DFT results

PET-MAD-S 1.6 (machine-learned potential) run on ordered Rb0.8Cs0.2H in R-3m, rhombohedral finished: enthalpy of formation = -0.24 eV per atom
PBEsol run on NbTiC2 in Pmmn, orthorhombic finished: enthalpy of formation = -0.81 eV per atom
HSE06 run on In4GaAsSb4 in Imm2, orthorhombic (remark: doubtful: it includes the strain energy of another functional's geometry) finished: enthalpy of formation = -0.24 eV per atom
LDA run on Ni2CuAl in I4/mmm (remark: doubtful: it includes the strain energy of another functional's geometry) finished: enthalpy of formation = -0.43 eV per atom; vs measured: Ni2CuAl (alloy, Pm-3m): formation enthalpy = -155.6 kJ/mol (high-temperature direct reaction calorimetry)
r2SCAN run on RbAuClF2 in C2/m, monoclinic finished: enthalpy of formation = -1.69 eV per atom
MS-B86bl run on IrPt3Si8 in Pm-3m finished: enthalpy of formation = -0.48 eV per atom
optB86b-vdW run on Sr2Cu2GeSi in P4mm finished: enthalpy of formation = -0.39 eV per atom
PBEsol run on Ca2Pt2CoNiP4 in C222, orthorhombic finished: enthalpy of formation = -0.85 eV per atom
HSE06 run on MoGaO4 in I4_1md, tetragonal finished: enthalpy of formation = -1.86 eV per atom
PET-OMat-S (machine-learned potential) run on LaWN2 in P4/mmm, tetragonal finished: enthalpy of formation = -1.09 eV per atom
PET-OMat-S (machine-learned potential) run on Mo3N2 in R-3c, rhombohedral finished: enthalpy of formation = -0.33 eV per atom
LDA run on AgHg2GaTe4 in I-42m, tetragonal finished: enthalpy of formation = -0.15 eV per atom